Computed values

formula & symmetry & system & functional & remark & result & experiment \\
\hline
NbW3Mo2 & Imma & (013) surface & DFT (r2SCAN) & - & surface formation energy 3.44 J m-2 & - \\
orthorhombic barium silicide & - & - & evGW0 from r2SCAN & - & minimum direct band gap (evGW0) 1.63 eV & BaSi2 (Pnma): smallest direct gap = 1.39 eV (film, 500 nm, 295 K, direct absorption edge from photocurrent spectrum) \\
Cu5SeS2 & Cmc21 & - & DFT (r2SCAN) & - & rigidity modulus 18 GPa; elastic modulus (E) 49 GPa & - \\
orthorhombic BiCuK2 & No. 63 & (100) face & DFT (r2SCAN) & - & surface formation energy 0.21 J m-2 & - \\
tetragonal AlPt8PdCo4Fe2 & No. 123 & (114) face & DFT (r2SCAN) & on (114) & ΔE‡_diss from H2O(g) (r²SCAN) 0.00 eV & - \\
tetragonal barium superoxide (Ba(O2)2) & No. 136 & - & DFT (r2SCAN) & - & formation enthalpy -1.17 eV/atom & - \\
monoclinic VKRbSeO5F & No. 14 & - & DFT (r2SCAN) & - & average volume per atom 18.7 Å³/atom & - \\
monoclinic Sr7Ag7CuCdAs8O32 & No. 8 & - & r2SCANh & - & average volume per atom 14.6 Å³/atom & - \\
CaAl2Si2As2 & R-3m & - & HSE06+D3 & - & theoretical bandgap 0.63 eV & - \\
trigonal AlCuLi & No. 156 & (0001) face & DFT (PBEsol) & - & surface formation energy 0.86 J m-2 & - \\
Rb2CdZn5O7 & Pmn21 & - & r2SCAN+rVV10 & - & bulk modulus K 100 GPa & - \\
orthorhombic cadmium silicon diphosphide (CdSiP2) & No. 29 & - & the study of doping limits (r2SCAN, against HSE06's band edges) & - & p-type pinning level E_pin − E_VBM -0.02 eV; depth of the n-type pinning level below the bottom of the conduction band 0.10 eV; larger of the doping-limit offsets EC − E_lim(n) and E_lim(p) − EV 0.10 eV & - \\
monoclinic Al14BeSiC12 & No. 8 & H at an interstitial site (H(i)) & the study of a defect (r2SCAN, against HSE06's band edges) & - & energy of formation of the defect with the Fermi energy at the gap centre, in the growth limit that favours it 1.05 eV & - \\
wolframite-type scandium orthotantalate & - & Cu at an interstitial site (Cu(i)) & the study of a defect (r2SCAN, against HSE06's band edges, with one trapped carrier's self-interaction removed) & - & energy of formation of the defect with the Fermi energy at the gap centre, in the growth limit that favours it 2.16 eV; E_f(Cu_i) at EF = E_VBM + Eg/2 with μ_Cu at its elemental value 2.16 eV & - \\
orthorhombic MoCu2O4 & No. 36 & - & r2SCAN+U & - & bulk modulus K 83 GPa & - \\
tetragonal Ti4N5H & No. 79 & (100) face & DFT (r2SCAN) & - & electron work function 3.49 eV & - \\
tetragonal Al5In4Sb9 & No. 119 & (310) face & r2SCAN+rVV10 & may be polar & surface formation energy 0.81 J m-2 & - \\
PbPa2O6 & Immm & - & DD-r2SCANH with spin-orbit coupling & - & excess of the smallest direct bandgap over the fundamental bandgap at the DD-r2SCANH level 0.11 eV & - \\
tetragonal BeLiP & No. 129 & - & r2SCAN+rVV10 & - & rigidity modulus 47 GPa; elastic modulus (E) 114 GPa & - \\
monoclinic AlTlRbCsS4 & No. 15 & - & DFT (r2SCAN) & - & formation enthalpy -1.17 eV/atom & - \\
Ni2Ga2Ge & P-3m1 & (01-13) surface, no spin & DFT (r2SCAN) & - & electron work function 4.64 eV & - \\
BeCO3 & R-3 & - & r2SCAN+rVV10 & - & average volume per atom 12.2 Å³/atom & - \\
orthorhombic CuSbSe & No. 31 & - & DFT (r2SCAN) & - & formation enthalpy -0.10 eV/atom & - \\
trigonal Al6Zr6NaC9Sb2 & No. 164 & - & r2SCAN+rVV10 & - & average volume per atom 14.0 Å³/atom & - \\